Task: estimate the r2SCAN+U result for Hf₂TiO₆ (No. 136).
Answer: magnetic moment 0.00 Bohr magnetons per atom

Task: estimate the r2SCAN+rVV10 result for cubic N2O4 (Im-3).
Answer: magnetic moment 0.00 Bohr magnetons per atom

Task: estimate the r2SCAN result for Mg2RhPdIn2 (P-4m2).
Answer: magnetic moment 0.00 Bohr magnetons per atom

Task: estimate the r2SCAN result for Li2WMo3N6 (P63/mcm) (remark: the magnetic order is undecided).
Answer: magnetic moment 0.00 Bohr magnetons per atom

Task: estimate the r2SCAN+rVV10 result for BaPbTe (No. 129).
Answer: magnetic moment 0.00 Bohr magnetons per atom

Q: What does r2SCAN give for RbSbTeO₆ (No. 74)?
A: The magnetic moment is 0.00 Bohr magnetons per atom.

Q: What does r2SCAN+D4 give for Ti₂NTe₂ (No. 139) (remark: the magnetic order is undecided)?
A: The magnetic moment is 0.15 Bohr magnetons per atom.

Task: estimate the r2SCAN result for Li₅Sr₂Mg₂O₂F₉ (No. 99).
Answer: magnetic moment 0.00 Bohr magnetons per atom

Q: What does r2SCAN+D4 give for 2H-tantalum(IV) telluride?
A: The magnetic moment is 0.00 Bohr magnetons per atom.

Task: estimate the r2SCAN+U result for AlIr5V6O24 (Imm2).
Answer: magnetic moment 0.00 Bohr magnetons per atom

Task: estimate the r2SCAN result for BaAu₂GeS₄ (No. 23).
Answer: magnetic moment 0.00 Bohr magnetons per atom

Q: What does r2SCAN+rVV10 give for Ba₄Bi₂S (No. 55)?
A: The magnetic moment is 0.00 Bohr magnetons per atom.

Q: What does r2SCAN+rVV10 give for HgBeTe₂ (No. 122)?
A: The magnetic moment is 0.00 Bohr magnetons per atom.

Task: estimate the r2SCAN result for Ba₃Ir₂O₉ (No. 167).
Answer: magnetic moment 0.00 Bohr magnetons per atom

Task: estimate the r2SCAN result for HfSnO4 (Pc).
Answer: magnetic moment 0.00 Bohr magnetons per atom

Q: What does r2SCAN give for NdB2C2 (P4/mbm) (remark: 4f moments left out)?
A: The magnetic moment is 0.00 Bohr magnetons per atom.

Q: What does vdW-DF3-opt2 give for KIn₂As₂ (No. 166)?
A: The magnetic moment is 0.00 Bohr magnetons per atom.

Q: What does r2SCAN+D4 give for IrTe2 (P-3m1)?
A: The magnetic moment is 0.00 Bohr magnetons per atom.

Task: estimate the r2SCAN+rVV10 result for ordered MgBe₄Se₃.₅S₁.₅ (No. 115).
Answer: magnetic moment 0.00 Bohr magnetons per atom

Task: estimate the r2SCAN result for tungstia (No. 227).
Answer: magnetic moment 0.00 Bohr magnetons per atom

Task: estimate the r2SCAN result for Ba₃GaN₃HF (No. 9).
Answer: magnetic moment 0.00 Bohr magnetons per atom

Q: What does r2SCAN+U give for YTiO₃ (No. 2)?
A: The magnetic moment is 0.00 Bohr magnetons per atom.
In the lab, YTiO3 (orthorhombic GdFeO3-type perovskite, Pnma) shows a saturation moment per atom of 0.16 μB (single crystal, magnetometry).

Task: estimate the HSE06 result for Ca2Pb (Pnma).
Answer: magnetic moment 0.00 Bohr magnetons per atom

Task: estimate the r2SCAN result for ordered Sr₀.₅Ca₁.₅AlSi₃ (No. 164).
Answer: magnetic moment 0.00 Bohr magnetons per atom